Simulation summary

crystal  space group  system  functional  remark  result  lab value
Pb₃HgTe₄  #123  pressurized to 2 GPa  rMS-RPBEl  -  volume per atom 31.6 Å³ per atom  -
MgSiAsP  #5  I212121 atomic arrangement  evGW@r2SCAN  -  calculated VBM–CBM gap 1.93 eV  -
Pu₂Pt₂Ga  #127  -  PBEsol  not the ground state; without LO-TO splitting  highest optical phonon frequency at Γ 152 cm^-1  -
C₁₄H₂₄Si₂  #12  -  rVV10  -  volume per atom 9.5 Å³ per atom  volume 10.27 Å³/atom (173 K, diffraction)
PbHfSiO₅  #15  -  r²SCAN  -  volume per atom 13.6 Å³ per atom  -
Ba₅Ga₆  #187  -  WC  -  density of states within about 0.4 eV of the Fermi energy 0.624 states/eV per atom  -
ThCuNO  #129  -  PBEsol  -  E_onset (α = 10 μm⁻¹) 2.497 eV; reflectance R at λ = 589 nm 30.52 %; index of refraction n for 589 nm light 3.446; 589 nm extinction coefficient 0.270; index of refraction n for 193 nm light 2.184; 193 nm extinction coefficient 2.093  -
TiPtGeSi  Pmn21  -  MS2  -  density of states within about 0.2 eV of the Fermi energy 0.453 states/eV per atom  -